First-principles data

We ran WC on Pd3Zn in Pm-3m (-0.75% biaxial strain in the (001) plane) and found that its V/N is 14.3 Å³ per atom.
When WSSe in C2/m is calculated with GFN1-xTB (tight binding), the computed band gap Eg is 0.00 eV. As measured, WSSe (P3m1) has an optical gap of 1.84 eV (film, 1 layer, photoluminescence band centre).
We ran r2SCAN+rVV10+SOC on MgPbSSe in C2/m and found that its harmonic average of the effective mass of holes over crystal directions is 0.813 mₑ.
We ran HSE06 on ZnGa4P4S in R3m and found that its computed lowest direct band-gap energy E_dir is 2.425 eV.
When ZrIrBi intermetallic in F-43m (lattice parameters set to ZrIrSb values) is calculated with DD-RSH-CAM, the computed band gap Eg is 1.40 eV.
We ran LDA on Pt2AgZn intermetallic in Pmmm and found that its ΔEf is -0.25 eV/atom.
When β-cristobalite SiO2 in I-42d is calculated with r2SCANh, the computed lowest direct band-gap energy E_dir is 7.432 eV. In experiments on SiO2 (P42/mnm), the optical gap is 8.75 eV (single crystal, 290 K, optical absorption threshold).
When BaCd5 in P6/mmm (on the lattice of BaAg5) is calculated with OFR2 (remark: doubtful), the density of electronic states g(E) within roughly 0.2 eV on either side of the Fermi level is 0.357 states/eV per atom.